Computed values

r2SCAN+rVV10 run on BiSb₅Se₂Te₇ (No. 8), freestanding sheet, 2-layer stack finished: average electron effective mass = 0.12 mₑ
GGA-PBEsol run on CuSr₂O₃ (No. 71) finished: density of states N(E) averaged over approximately E_F ± 0.4 eV = 0.122 states/eV per atom
vdW-DF2 run on AuInTe2 (P3m1), Cd substituting for In, 1 in 9 (remark: doubtful: it includes the strain energy of another functional's geometry) finished: energy of substitution = -0.39 eV
WC run on anti-Ruddlesden–Popper Ca₄As₂O (100), 11.2 Å thick film (remark: doubtful: it includes the strain energy of another functional's geometry) finished: surface energy σ = 1.06 J m⁻²
DFT-LDA run on NbSi3C4 (P3m1), N substituting for C (site 4 of 4), 6.25% N finished: density of states N(E) averaged over approximately E_F ± 0.4 eV = 0.275 states/eV per atom
GGA-PBE run on In2CS (R3m), Ge substituting for In (4-fold site), 1 in 14 (remark: doubtful) finished: total magnetization of the cell = 0.926 Bohr magnetons
GGA-PBEsol run on PtPdNi2Si2Ge2 (Pm) finished: avg. distance from Ge to its 6 NNs = 2.462 angstrom, avg. distance from Si to its 6 NNs = 2.453 angstrom
GGA-PBE run on MnAu2Al (Fm-3m), (110) surface, 6.8 Å film finished: work function φ = 4.54 eV
SevenNet-l3i5+D3(BJ) (machine-learned potential) run on SnMoS₄ (No. 187), Bi_Sn defect, on 1 of 4 sublattice sites finished: energy of substitution = 1.23 eV
GGA-PBE run on LaB12 (Fm-3m), (001) surface, 7.6 Å film finished: mean nearest-neighbour distance = 1.761 angstrom, height difference between the highest and lowest nuclei in the film = 5.855 angstrom, shortest interatomic distance d_min = 1.642 angstrom
SevenNet-l3i5+D3(BJ) (machine-learned potential) run on ordered Cd₀.₂₅Zn₀.₇₅O (No. 156) finished: formation energy from the elements = -1.31 eV/atom
r2SCAN+rVV10 run on Bi₂Sb₂S₃Se₃ (No. 8), neutral V_Se defect (site 2 of 3), 30-atom supercell, referenced to the pure elements (remark: doubtful: it includes the strain energy of another functional's geometry) finished: energy of formation = 1.66 eV
GGA-PBEsol run on GaLiAu (No. 216) finished: density of states N(E) averaged over approximately E_F ± 0.4 eV = 0.420 states/eV per atom
HSE06 hybrid DFT run on TiZr₂HfS₈ (No. 38), freestanding sheet, 1-layer-thick film finished: computed electronic band gap = 1.78 eV
GGA-PBE run on L12 MgAg₃ finished: cell parameter a = 4.161 angstrom, ρ = 8.018 g/cm³, mean nearest-neighbour distance = 2.942 angstrom, shortest interatomic distance d_min = 2.942 angstrom [experiment: a = 4.109 Å (diffraction)]
r2SCAN meta-GGA run on ordered Ge₀.₅Si₀.₅O₂ (No. 5) finished: formation energy from the elements = -2.39 eV/atom
SevenNet-l3i5 (machine-learned potential) run on HfZr3V2Re6 (P3m1) finished: polycrystalline shear modulus in the Voigt-Reuss-Hill approximation = 10.55 GPa, polycrystalline Young's modulus (Hill) = 31.17 GPa, maximum phonon frequency at Γ (simulation cell) = 330.6 cm^-1, enthalpy of mixing ΔH_mix from the P63/mmc end members Hf₂VRe₃ and Zr₂VRe₃ = -0.428 meV atom⁻¹, Hill-averaged Poisson ratio = 0.478
r2SCAN meta-GGA run on Al₇P₄As₃ (No. 160), neutral V_As defect (site 3 of 3), 42-atom supercell, referenced to the pure elements (remark: doubtful: it includes the strain energy of another functional's geometry) finished: energy of formation = 4.58 eV
PBE+D3(BJ) run on Nb₂SeS₃Br₄ (No. 8) finished: ρ = 4.688 g/cm³, mean nearest-neighbour distance = 2.428 angstrom, cell parameter a = 6.573 angstrom, unit cell dimension b = 11.44 angstrom, cell parameter along the c axis = 6.825 angstrom, angle between the a and c axes of the conventional cell = 110.0 °
GGA-PBE run on AlIn₂N₃ (100) (No. 36), 5.1 Å thick film finished: electron affinity = 4.47 eV
GGA-PBEsol run on Ga₃P₂As (No. 119), neutral V_Ga defect (next to 4 P), cell size N_atoms = 30 finished: largest local spin magnetic moment μ_spin = 0.068 Bohr magnetons
GGA-PBE run on SnSiO4 (P-421m), neutral Sn-on-Si antisite, 24-atom cell, from the pure elements finished: energy of formation = 3.34 eV
rev-vdW-DF2 run on Hf₂SSe₂Te (No. 156) (remark: doubtful) finished: density of states N(E) averaged over approximately E_F ± 0.4 eV = 0.169 states/eV per atom
GGA-PBEsol run on SnGe₂SiO₈ (No. 5), Sb_Ge defect, on 1 of 4 sublattice sites finished: total magnetization of the cell = 1 Bohr magnetons, largest local spin magnetic moment μ_spin = 0.217 Bohr magnetons
DFT-LDA run on cassiterite (SnO₂), N_O defect, +3% equibiaxial strain parallel to (001), N doping level 12.5% finished: cell parameter a = 4.872 angstrom, cell parameter along the c axis = 3.160 angstrom, doped-site bond distance d_avg, averaged over the 3 nearest neighbours = 2.109 angstrom, volumetric strain based on volume per atom = 0.930 %
TPSS run on Pd3PtSe4S4 (P-1) (remark: doubtful: it includes the strain energy of another functional's geometry) finished: formation energy from the elements = -0.17 eV/atom
GGA-PBEsol run on BiP (112̄0) (No. 160), 8.1 Å thick film finished: mean nearest-neighbour distance = 2.685 angstrom, height difference between the highest and lowest nuclei in the film = 6.304 angstrom, shortest interatomic distance d_min = 2.683 angstrom
PET-OMat-S (machine-learned potential) run on Ga3Al2P5 (Cm), neutral P-on-Ga antisite (site 2 of 3), 30-atom cell, from the pure elements finished: energy of formation = 2.60 eV
GGA-PBE run on PdPtSi₂ (100) (No. 31), 5.3 Å thick film finished: surface energy σ = 1.34 J m⁻²
GGA-PBEsol run on Sc2Ti2O7 (C2/m) finished: V/N = 13.0 Å^3/atom
GGA-PBEsol run on PdTiSi₂ (010) (No. 11), 3.5 Å thick film finished: density of states N(E) averaged over approximately E_F ± 0.2 eV = 0.788 states/eV per atom
GGA-PBEsol run on BaCuGaP2 (I-4m2), neutral Cu vacancy, 25-atom cell (remark: doubtful) finished: density of states N(E) averaged over approximately E_F ± 0.4 eV = 0.219 states/eV per atom